First-principles data

formula  space group  system  theory  remark  calculated energy band gap [eV]  experiment
Na3As-type trisodium antimonide  -  (101̄1) face, film thickness 8.3 Å  HSE  -  0.82  bulk Na3Sb (α, P63/mmc): band gap = 1.1 eV
AgCuSn  -  (001) slab, ~13 Å thick  GGA-PBEsol  -  0.00  -
monoclinic hafnium(IV) oxide  -  (010) face, film thickness 5.2 Å  HSE06@PBE  -  3.46  bulk HfO2 (monoclinic, P21/c): band gap = 5.7 eV
nickel (Ni)  -  (0001) slab, ~8 Å thick, outermost Ni replaced by Cu  LDA  -  0.00  -
orthorhombic ordered Hf₀.₅Zr₀.₅NBr  Pmm2  -  r2SCANh  -  3.02  -
PdNiSi2  Pmmn  (010) surface, 6.6 Å film  GGA-PBEsol  -  0.00  -
trigonal Zn₃STe₂  P3m1  -  r2SCAN0  -  2.34  -
orthorhombic HfTiN  Pmn2₁  (100) face, film thickness 4.7 Å  PW91  -  0.00  -
γ-indium(II) selenide  -  nanosheet, 2L  LDA  -  0.85  InSe (R3m): band gap = 1.55 eV (nanostructure, 4 layers, 300 K, Photoluminescence)
trigonal ordered In₀.₅Ga₀.₅S  P3̄m1  nanosheet, layer number N = 1  HSE06@PBE  -  2.83  -
rhombohedral LiAgCl₂  R3̄m  -  PBE0@PBE  -  4.94  -
MoSe2  P21/m  -  vdW-DF  -  0.00  MoSe2 (P63/mmc): band gap = 1.1 eV (indirect)
cadmium monoxide (CdO)  -  (110) slab, ~9 Å thick  GGA-PBEsol  -  0.51  -
monoclinic Te₂GeO₆  P2₁/c  -  HSE06@PBE  -  5.12  -
silicon(IV) sulfide (SiS₂)  -  nanosheet  HSE  -  4.61  -
orthorhombic GaB₂N₃  Imm2  (100) face, film thickness 5.4 Å  HSE06@PBE  -  3.64  -
rhombohedral CoRu  R3̄m  (112̄0) face, film thickness 6.4 Å  r²SCAN  -  0.00  -
TaNbTe8  P422  (100) surface, 19.4 Å film  GGA-PBE  -  0.00  -
rock-salt PbTe  Fm-3m  (001) surface, 19.7 Å film  HSE  -  1.54  bulk PbTe (Fm-3m): band gap = 0.31 eV (direct)
tetragonal ordered Ga₀.₈Al₀.₂P₀.₂As₀.₈  I4̄m2  (100) face, film thickness 8.0 Å  HSE  -  1.72  -
Ge  Ia-3  (110) surface, 4.9 Å film, hydrogen-capped  rSCAN  -  1.69  -
AlN  Fm-3m  -  HSE  -  5.97  AlN (hexagonal, P63mc): band gap = 6.28 eV (0 K)
Fe2CoNi3  C2  (100) surface, 4.1 Å film  GGA-PBE  -  0.00  -
wurtzite carborundum  -  (112̄0) face, H-passivated thin film, t = 10.8 Å  HSEsol  -  3.64  bulk SiC (2H, P63mc): band gap = 3.2 eV
trigonal SnGe₂Se₂Te  P3m1  (112̄0) face, film thickness 8.3 Å  GLLB-SC  -  1.45  -
monoclinic ordered TiGe₀.₅Si₁.₅  P2/c  (001) face, film thickness 8.6 Å  r²SCAN  -  0.00  -
rhombohedral CdP₂SnS₆  R3̄  nanosheet, layer number N = 1  PBE+D2  -  1.91  -
monoclinic Cd₄Zn₂SeSTe₄  C2  -  PBE+D3+U  -  0.84  -
triclinic ordered W₀.₅Mo₀.₅Si₂  P1̄  -  r²SCAN  -  0.00  -
α-Ti  P63/mmc  (10-10) surface, 5.1 Å film  GGA-PBE  -  0.00  bulk Ti (P63/mmc): band gap = 0 eV (a metal, no gap)
tetragonal Li₂ClF  P4/mmm  -  r²SCAN  -  7.31  -
monoclinic ordered Sn₀.₅Ge₀.₅Se₀.₇₅Te₀.₂₅  Pm  -  GLLB-SC  doubtful: the k-points may have missed a band edge, or a crossing of bands  0.80  -